Task: estimate the PBEsol result for monoclinic HfZrV2O8 [No. 6].
Answer: formation energy -2.87 eV per atom

Task: estimate the PBE+D3(BJ) result for Mo2VReS8 [P-6m2].
Answer: atomic volume 17.0 Å3/atom

Q: What does HSE06 give for SrAl2HfO6 [P4/mmm] (at 2 GPa)?
A: The calculated bandgap is 3.63 eV.

Task: estimate the PBE result for monoclinic CdHgS2 [No. 5].
Answer: atomic volume 23.9 Å3/atom

As measured, GaP (F-43m) has a smallest direct gap of 2.8 eV (zincblende, 0 K).
Task: estimate the GW (G0W0 from PBE) result for 3C-gallium phosphide.
Answer: calculated lowest direct bandgap 3.018 eV

Task: estimate the PET-OMat-S (machine-learned potential) result for Zn2CdHgSe4 [P-42m].
Answer: formation energy -0.54 eV per atom

In the lab, NaF (Fm-3m) shows a volume of 12.49 Å³/atom (341 K, diffraction).
Task: estimate the LDA result for B1 sodium fluoride.
Answer: atomic volume 11.5 Å3/atom

Q: What does r2SCAN give for tetragonal CoNi2Al3 [No. 123] (-1% (001) biaxial strain)?
A: The net magnetic moment μ is 0.09 μB/atom.

Q: What does PET-OMat-S (machine-learned potential) give for orthorhombic AlMoCo2 [No. 65]?
A: The formation energy is -0.15 eV per atom.

As measured, W (Im-3m) has a bulk modulus of 300 GPa (bcc, single crystal, 298 K, derived from measured single-crystal elastic constants).
Task: estimate the PBEsol result for bcc tungsten.
Answer: bulk elastic modulus 325 GPa

In experiments on RbC8 (Fddd), the highest zone-centre phonon is 1490 cm⁻¹ (4 K, Raman).
Q: What does PET-MAD-S 1.6 (machine-learned potential) give for RbC8 [P6/mmm] (remark: without LO-TO splitting)?
A: The highest optical phonon frequency at Γ is 1104 cm-1.

Task: estimate the HSE06@PBE result for GaAl2N2P [P21] (+1% uniaxial strain along [100]).
Answer: calculated lowest direct bandgap 3.570 eV